PET-OMAD-S (machine-learned potential) predicts that monoclinic Ge1 N4 Si2 [Pm] (-1% axial strain in the [010] direction) has a volume of 11.0 Å³ per atom.

PBE gives tetragonal Ag1 In2 [I4/mmm] (at p = 1 GPa) a volume of 22.7 Å³ per atom. Experimentally, Ag1 In2 (I4/mcm) at ambient pressure has a volume of 22.17 Å³/atom (diffraction).